Computed values

Zr$_2$Sr$_3$O$_7$ (space group Cmc2$_1$) was studied in r²SCAN, where its atomic volume equals 14.8 Å3/atom.

Sr2InTaO6 (space group I4/m) was studied in HSE, where its atomic volume equals 13.4 Å3/atom. When Sr2InTaO6 (I4/m) is measured, the volume is 13.68 Å³/atom (diffraction).

Within r2SCANh, Ti$_4$Ca$_3$BaO$_{12}$ (space group I4mm) is found to have an atomic volume of 12.1 Å3/atom.

Within r²SCAN, CsCl-type AlTi is found to have an atomic volume of 15.9 Å3/atom.

Within r2SCAN+U, V$_2$NiO$_6$ (space group P4$_2$/mnm) is found to have an atomic volume of 9.8 Å3/atom. As measured, V2NiO6 (P-1) has a volume of 10.88 Å³/atom (diffraction).

Within HSE, ScBi$_3$S$_6$ (space group R$\bar{3}$) is found to have an atomic volume of 26.5 Å3/atom.

Ba$_4$RbSb$_3$O (space group I4/mcm) was studied in r²SCAN, where its atomic volume equals 37.6 Å3/atom.

Al$_2$Ca$_3$Si$_2$ (space group Immm) was studied in r²SCAN, where its atomic volume equals 24.5 Å3/atom. Experiment gives it a volume of 23.85 Å³/atom (diffraction).

CuMn2O5 (space group C2/c) was studied in r2SCAN+U, where its atomic volume equals 9.8 Å3/atom.

Within HSE, BeK$_4$As$_2$ (space group R$\bar{3}$m) is found to have an atomic volume of 34.7 Å3/atom. In experiments on BeK4As2 (R-3m), the volume is 34.33 Å³/atom (diffraction).

In$_2$Y$_6$O (space group Fm$\bar{3}$m) was studied in r2SCAN+rVV10, where its atomic volume equals 25.0 Å3/atom.

alpha-AlLi$_3$H$_6$ was studied in r²SCAN, where its atomic volume equals 8.7 Å3/atom. Experimentally, it has a volume of 8.94 Å³/atom (diffraction).